First-principles data

Crystal; Space group; Case; Theory; Remark; Result; measured
ZrTiPt2Si2 (zirconium titanium platinum silicide); R3m, #160; -; LDA (VWN); -; calculated smallest direct gap 1.316 eV; -
InGa2TeSe2; P3m1, #156; 1.5 GPa; MVS; -; calculated smallest direct gap 1.314 eV; -
CaSe; P63/mmc; -; evGW0@r2SCAN; -; calculated smallest direct gap 3.541 eV; CaSe (NaCl type, Fm-3m): smallest direct gap 4.9 eV (single crystal, 2 K, direct gap at X point)
CuAl2AsSe2; I-4m2, #119; cell parameters taken from CuAl2PSe2; M06-2X; -; calculated smallest direct gap 4.502 eV; -
In3AsS3; Cm, #8; -; HSE06; -; "calculated smallest direct gap 1.331 eV; median optical transition energy 5.859 eV"; -
C2H6Hg2O6S2; C2/c; at 4.5 GPa; HSE06+D3(BJ); -; calculated smallest direct gap 4.273 eV; -
HfNAt; Pmmn; -; HSE06+D3(BJ); -; "calculated smallest direct gap 1.891 eV; harmonic average of the effective mass of holes over crystal directions 0.270 mₑ"; -
Ga5AlAs4Sb2; P3m1, #156; under biaxial strain of -2.4% in the (0001) plane; HSE06; -; calculated smallest direct gap 0.547 eV; -
benitoite-type BaSi4O9; -; -; evGW@r2SCAN; -; calculated smallest direct gap 7.839 eV; -
La7YO12 (lanthanum yttrium oxide); Pm, #6; under biaxial strain of +0.8% in the (001) plane; GGA-PBEsol; -; calculated smallest direct gap 2.657 eV; -
C28H14Cl2N4; P-1, #2; -; CAM-B3LYP; doubtful: the k-mesh, or the interpolation on it, may be too coarse; calculated smallest direct gap 1.764 eV; -
K2HgSe2 (potassium mercury selenide); C2/m, #12; -; evGW0@r2SCAN; -; calculated smallest direct gap 3.882 eV; -
CuCd2GaTe4; I-42m; -; r²SCAN; -; calculated smallest direct gap 0.757 eV; -
La6BiSbO6; Cm, #8; -; BEEF-vdW; -; calculated smallest direct gap 0.688 eV; -
ZnNbVO6 (zinc niobium vanadium oxide); Cm, #8; under uniaxial strain of +2% in the [100] direction; r²SCAN; -; calculated smallest direct gap 2.595 eV; -
zinc sulfide; P42/mnm, #136; -; PBEsol+D3(BJ); -; calculated smallest direct gap 2.668 eV; ZnS (zinc blende, F-43m): band gap 3.68 eV (direct, bulk)
K2Li4SbAs; Pmm2, #25; -; DD-r2SCANH; -; "calculated smallest direct gap 1.804 eV; median optical transition energy 4.702 eV"; -
Al2NP; R3m, #160; under biaxial strain of +0.8% in the (10-10) plane; HSE06+D3(BJ); -; calculated smallest direct gap 0.174 eV; -
Y3InS6 (yttrium indium sulfide); Cmc21, #36; -; LDA; -; calculated smallest direct gap 2.022 eV; -
aluminum nitride; R3m, #160; -; GGA-PBEsol; -; calculated smallest direct gap 4.087 eV; AlN (F-43m): smallest direct gap 5.93 eV (film, spectroscopic ellipsometry)
AgSeO2F; P21/m, #11; -; HSE06; -; calculated smallest direct gap 3.926 eV; -
MgCdZn2O4 (magnesium cadmium zinc oxide); Pm, #6; under biaxial strain of +2% in the (010) plane; r²SCAN; -; calculated smallest direct gap 1.171 eV; -
Ba3SSe2; P-3m1; +2% biaxial strain in the (11-20) plane, other dimensions held; evGW0@PBEsol; -; calculated smallest direct gap 3.776 eV; -
ZrSnSe4 (zirconium tin selenide); Imm2, #44; -; HSE12s; -; calculated smallest direct gap 1.251 eV; -